Cu₃ScS₃ (R-3)
functional: r2SCAN
ρ_calc: 4.85 g/cm^3
E_compound − E_competing phases: 9 meV per atom
cohesive energy: 4.44 eV per atom

Pb₂VO₃F₃ (Cm)
functional: r2SCAN
ρ_calc: 7.83 g/cm^3
E_compound − E_competing phases: 15 meV per atom
cohesive energy: 4.80 eV per atom

Lu₂SbO₃Br₃ (P-3m1)
functional: r²SCAN+D4
magnetic moment per atom: 0.00 Bohr magnetons per atom

BaCd₂P₂ (P-3m1)
functional: r2SCAN
energy released on O₂ uptake: 7.78 eV per molecule
first-step gravimetric O₂ capacity: 10.1 %

ScTi₃N₅ (Cm)
functional: r²SCAN+rVV10
magnetic moment per atom: 0.00 Bohr magnetons per atom

Li₂SiN₂ (I-42d)
functional: r2SCAN
ρ_calc: 2.53 g/cm^3
E_compound − E_competing phases: -51 meV per atom
cohesive energy: 4.60 eV per atom

FeTiTaO₆ (P-42₁m)
functional: PBE
cell volume per atom: 11.1 Å³ per atom

K₂Be(CO₃)₂ (C2/c)
functional: r²SCAN+rVV10
formation energy per atom: -2.04 eV per atom

4H-silicon carbide
functional: the RPA on the volume (on PBEsol's orbitals)
V_0 (RPA): 10.44 Å³ per atom
observed: SiC (R3m): volume = 10.33 Å³/atom (diffraction)

rutile ferrous fluoride
functional: HSE06
magnetic moment per atom: 0.00 Bohr magnetons per atom
observed: FeF2 (amorphous): saturation moment per atom = 1.3 μB (film, approximate; saturated at high field, below 21 K, magnetization)

orthorhombic copper germanate (Pmma)
functional: r2SCAN
degree of spin polarisation of a current flowing in the best direction: 0.0 %
max. AM spin splitting: 0.00 eV
avg. altermagnetic splitting ΔE_avg: 0.000 eV
energy by which the lowest altermagnetic ordering is favored over its best non-AM competitor: -23.5 meV per magnetic atom

LiCaAlF₆ (lithium calcium aluminum fluoride) (P-31c)
functional: DD-r²SCANH
lowest direct band-to-band transition energy minus band gap in DD-r2SCANH: 0.05 eV

Li2GaAlTe4 (I-4)
functional: r2SCAN
magnetic moment per atom: 0.00 Bohr magnetons per atom

Mn₃Fe₂F₁₂ (R-3)
functional: r²SCAN+U
magnetic moment per atom: 0.29 Bohr magnetons per atom

Ca₂Mg₃In (P6₃/mmc)
functional: r2SCAN
ρ_calc: 2.74 g/cm^3
E_compound − E_competing phases: -26 meV per atom
cohesive energy: 2.24 eV per atom
DOS at E_F: 0.44 per eV per atom

Mn₃V₃O₈ (C2/m)
functional: r2SCAN
site magnetic moment (max.): 3.89 Bohr magnetons
volume magnetization μ_0M: 0.31 T
energy of the lowest non-ferromagnetic order relative to the ferromagnetic state: -56 meV per magnetic atom

Au₃Zn (I4/mcm)
functional: r2SCAN
formation energy per atom: -0.13 eV per atom

CaFeO₂Cl (C2/m)
functional: PBEsol+DMFT at 600 K, paramagnetic
max. local √⟨m_z²⟩ (DMFT): 4.72 Bohr magnetons
largest dynamically screened local magnetic moment along a single axis in the paramagnetic phase (DMFT): 4.7 Bohr magnetons
paramagnetic bandgap E_g calculated with DMFT: 3.8 eV

ZnCr₂O₂Cl₄ (Cm)
functional: r²SCAN+rVV10
bulk elastic modulus: 31 GPa

TbCd₃ (P6₃/mmc)
functional: r2SCAN
formation energy per atom: -0.34 eV per atom

BaHfF₆ (barium hexafluorohafnate) (Fm-3m)
functional: HSE06
calculated min. direct gap: 9.10 eV
ρ_calc: 3.65 g/cm^3

AgI (silver(I) iodide) (P3m1)
functional: HSEsol
cell volume per atom: 32.9 Å³ per atom
observed: AgI (P6mm): volume = 34.45 Å³/atom (diffraction)

MgBe₂P₂ (P-3m1)
functional: r2SCAN
G-modulus: 64 GPa
Young's modulus: 157 GPa

Li₂Mo₄O₁₃ (lithium tetramolybdate) (C2)
functional: PBE
magnetic moment per atom: 0.00 Bohr magnetons per atom

KBa₂GdTe₄ (I4/mmm)
functional: r²SCAN+rVV10
ρ_calc: 5.17 g/cm^3
E_compound − E_competing phases: 90 meV per atom
cohesive energy: 4.25 eV per atom

Li₂EuAs₂ (I4/mmm)
functional: r2SCAN
formation energy per atom: -1.00 eV per atom

LaPaS4 (R-3m)
functional: HSE06
calculated band-gap energy: 2.67 eV

K₂TiO₃ (potassium metatitanate) (Cmcm)
functional: PBE
ρ_calc: 2.94 g/cm^3
E_compound − E_competing phases: 12 meV per atom
cohesive energy: 5.16 eV per atom
observed: density = 3.1 g/cm³ (orthorhombic, 298 K)

Li₂Lu₂FeO₅ (Cm)
functional: r²SCAN+U
site magnetic moment (max.): 3.39 Bohr magnetons
volume magnetization μ_0M: 0.00 T
energy of the lowest non-ferromagnetic order relative to the ferromagnetic state: -20 meV per magnetic atom

NiAs-type manganese monoxide (P6₃/mmc)
functional: HSE06
formation energy per atom: -1.79 eV per atom
observed: MnO (cubic, Fm-3m): formation enthalpy = -385.1 kJ/mol (298 K)

Tl₃AsO₄ (thallium(I) arsenate) (P6₃)
functional: PBE
magnetic moment per atom: 0.00 Bohr magnetons per atom

SrGe₂ (strontium digermanide) (P4₂/mmc)
functional: r2SCAN
cell volume per atom: 25.6 Å³ per atom
observed: SrGe2 (P-3m1): volume = 25.11 Å³/atom (diffraction)